First-principles data

LDA run on SnZnMgGeO6 in #146 finished: effective mass of electrons = 0.26 m0
LDA run on zinc-blende ScN in F-43m finished: mean atomic volume = 14 A^3/atom; vs experiment: ScN (Fm-3m): volume = 11.46 Å³/atom (diffraction)
PBEsol run on ZnCd2S2Se (100) surface in #119, 4.1 Å thick layer finished: CBM depth below vacuum = 3.7 eV
PET-MAD-S 1.6 (machine-learned potential) run on 3C-SiC in F-43m finished: alloy formation energy referenced to the Fd-3m phases of carbon and silicon = -344.5 meV per atom
PET-OMat-S (machine-learned potential) run on Pd2Ni5 in C2/m, (100) surface, 8.3 Å film finished: E_surf = 2.0 J/m²
revPBE run on BiSb3SeTe5 (010) surface in #8, 4.3 Å thick layer finished: CBM depth below vacuum = 3.4 eV
PET-OMAD-S (machine-learned potential) run on SnPbSe3 in #160, 2D sheet, 1L (remark: doubtful: it includes the strain energy of another functional's geometry) finished: formation energy from the elements = -0.3 eV/atom
PBE run on Ca3La3Pb2 in R-3m finished: DOS within ~0.4 eV of EF = 0.855 states/eV per atom
vdW-DF-C09 run on GeSiO4 in #4 (remark: doubtful: it includes the strain energy of another functional's geometry) finished: formation energy from the elements = -2.1 eV/atom
r2SCAN run on InGaNAs in R3m, neutral Ga vacancy, 28-atom cell, from the pure elements (remark: doubtful: it includes the strain energy of another functional's geometry) finished: formation energy = 3.0 eV
r2SCAN run on Li2AgIn in F-43m, neutral Li vacancy (next to 4 In and 4 Li), 32-atom cell finished: DOS within ~0.4 eV of EF = 0.328 states/eV per atom
r2SCAN run on wurtzite GaN in P63mc, (10-10) surface, 13.9 Å film finished: CBM depth below vacuum = 4.0 eV; vs experiment: electron affinity = 4.06 eV ((10-10) face, scanning tunnelling spectroscopy in vacuum)